Calculated properties

In substituting for Zn in CdZnTe2 (P-4m2) (under -2% of biaxial strain in the (001) plane, 25% In) was studied in PBEsol+D3, where its calculated maximum bandgap in the neighbourhood of the Fermi energy equals 0.264 eV and its calculated energy of the lowest unoccupied state relative to the highest occupied state equals 0.000 eV.
Ti substituting for Ta in Ta$_3$CN$_2$ (R32) (1 in 12) was studied in GGA-PBEsol, where its average DOS within approximately ±0.4 eV of the Fermi level equals 0.472 states/eV per atom.
Within GGA-PBEsol, the KGaF$_4$(100) surface (I$\bar{4}$m2) (7.4 Å film) (remark: doubtful: the pseudopotential, basis or grid may have caused an error) is found to have a surface formation energy of 0.0 J/m2.
Within SevenNet-0 (machine-learned potential), Si5C3Ge2 (R3m) is found to have an elastic constant C$_{44}$ of 31.35 GPa, a Voigt-Reuss-Hill Poisson ratio ν$_{VRH}$ of 0.359 and a theoretical Vickers hardness (H$_v$, empirical model) of 5.121 GPa.
The (100) surface of W2MoSi6 (C2/m) (15.7 Å film) was studied in GGA-PBEsol (remark: doubtful: it includes the strain energy of another functional's geometry), where its surface formation energy equals 2.8 J/m2.
Within GGA-PBE, the Cu$_3$Ni(111) surface (Pm$\bar{3}$m) (4.1 Å film) (remark: doubtful: it includes the strain energy of another functional's geometry) is found to have a surface formation energy of 1.9 J/m2.
the ScCuS$_2$(11$\bar{2}$0) surface (P3m1) (7.5 Å film) was studied in HSE, where its calculated minimum direct energy gap equals 2.556 eV. As measured, bulk ScCuS2 (P3m1) has a smallest direct gap of 2.3 eV (optical absorption).
Within PBE+D3(BJ), a sheet of ZrTe2 (P-3m1) (4 layers) is found to have an average DOS within approximately ±0.2 eV of the Fermi level of 0.333 states/eV per atom.
Bi$_5$SbTe$_5$Se (P3m1) was studied in HSE06+D3(BJ) (remark: doubtful: it includes the strain energy of another functional's geometry), where its formation energy referenced to the P3m1 phases of Bi$_6$Te$_5$Se and Sb$_6$Te$_5$Se equals 8.601 meV/atom.
Within PBE+D3(BJ), a neutral N monovacancy (site 2 of 2) in β-Si$_3$N$_4$ (28-atom cell) (remark: doubtful) is found to have a total spin moment per cell of 0.433 μ_B and a largest local magnetic moment (spin contribution) of 0.111 μ_B.
The (101) surface of LaRu2P2 (I4/mmm) (3.8 Å film) was studied in GGA-PBE, where its average DOS within approximately ±0.2 eV of the Fermi level equals 1.052 states/eV per atom.
Within r²SCAN, the KMgBi(100) surface (P4/nmm) (7.3 Å film) is found to have a surface formation energy of 0.5 J/m2.
the Si$_5$C$_3$(010) surface (Cm) (8.0 Å film) was studied in vdW-DF-C09 (remark: doubtful: it includes the strain energy of another functional's geometry), where its surface formation energy equals 1.5 J/m2.
FeCu (P4/mmm) was studied in GGA-PBEsol, where its polycrystalline longitudinal sound velocity equals 5.367 km/s, its polycrystalline transverse sound velocity equals 2.657 km/s and its elastic-constant Debye temperature T$_D$ equals 396.0 K.
Within r²SCAN, Nb substituting for Zr in ZrSeF$_2$ (P4/mmm) (1 in 8) is found to have a total spin moment per cell of 1 μ_B and a largest local magnetic moment (spin contribution) of 0.607 μ_B.
Within GGA-PBE, the CdHgZnS$_3$(11$\bar{2}$0) surface (P3m1) (6.0 Å film) is found to have a calculated minimum direct energy gap of 1.634 eV.
Within LAK, the α-quartz SiO$_2$(0001) surface (P3$_2$21) (7.3 Å film) is found to have a calculated bandgap energy of 4.3 eV. As measured, SiO2 (P3221) has an optical gap of 8.5 eV (the onset of absorption, not the exciton's peak, at 80 K, by optical absorption, on a single crystal).
Within SevenNet-l3i5 (machine-learned potential), the SnSiO$_4$(010) surface (Cmmm) (13.0 Å film) is found to have a surface formation energy of 1.1 J/m2.
Within PBE+D3(BJ), a 2D sheet of WMoSe$_4$ (Pmmn) (2 layers) is found to have an E$_{vac}$ − E$_{CBM}$ of 3.8 eV.
Within r²SCAN, tetragonal SnO (under -0.75% of biaxial strain in the (001) plane) is found to have an average DOS within approximately ±0.4 eV of the Fermi level of 0.034 states/eV per atom.
Within rigid-ion Morse (force field), BaSrZr2O6 (I-42m) is found to have an elastic constant C$_{44}$ of 77.80 GPa, a Voigt-Reuss-Hill Poisson ratio ν$_{VRH}$ of 0.244, a polycrystalline longitudinal sound velocity of 7.081 km/s, a polycrystalline transverse sound velocity of 4.121 km/s and an elastic-constant Debye temperature T$_D$ of 558.0 K.
Neutral Te on the In site in In$_2$GaTe$_3$ (P$\bar{3}$m1) (24-atom cell, from the pure elements) was studied in r²SCAN, where its formation enthalpy equals 1.3 eV.
Within MACE-MPA-0 (machine-learned potential), IrRhPt$_2$O$_8$ (Pmmm) is found to have a volume of 11 Å^3/atom.
Within r²SCAN+rVV10, a (100) slab of Ga$_5$As$_2$Sb$_3$ (about 8 Å thick ({110} on the underlying cubic axes), with N for the outermost As) is found to have a calculated minimum direct energy gap of 1.024 eV.
InBeN (Cmce) was studied in GGA-PBEsol, where its volume equals 13 Å^3/atom.
Within GGA-PBE, Ti$_2$ZrVO$_8$ (C222) (remark: doubtful: the cell and its end members may not have kept one structure) is found to have a formation energy referenced to the I$\bar{4}$m2 phases of TiVO$_4$ and TiZrO$_4$ of 23.29 meV/atom.
Within GGA-PBE, BaSrCa$_4$F$_{12}$ (C2/m) is found to have a polycrystalline shear modulus in the Voigt-Reuss-Hill approximation of 30.02 GPa, a VRH Young's modulus of 78.73 GPa, a max. Γ phonon freq. (computed cell) of 348.0 cm⁻¹ and a formation energy referenced to the Immm phases of BaCa$_2$F$_6$ and SrCa$_2$F$_6$ of 1.973 meV/atom.
Within PBEsol+D3(BJ), In substituting for Cd in CdCl2 (C2/m) (1 in 12) is found to have a total spin moment per cell of 0.999 μ_B and a largest local magnetic moment (spin contribution) of 0.273 μ_B.
Within GGA-PBEsol, the (100) surface of GeSi5 (Imm2) (7.8 Å film, hydrogen-capped) is found to have a γ (relative to bulk and molecular H$_2$) of 0.209 J/m2.
LaYScTl$_9$ (P3m1) was studied in GGA-PBEsol, where its volume equals 26 Å^3/atom.
Within GGA-PBEsol, the MgHg$_2$(100) surface (I4/mmm) (3.9 Å film) is found to have a calculated bandgap energy of 0.0 eV. Experiment gives bulk MgHg2 (tI6 (MoSi2), I4/mmm) a band gap of 0 eV (a metal, no gap).
Within GGA-PBEsol, the TaWC(11$\bar{2}$0) surface (P3m1) (4.6 Å film) is found to have a surface formation energy of 3.7 J/m2.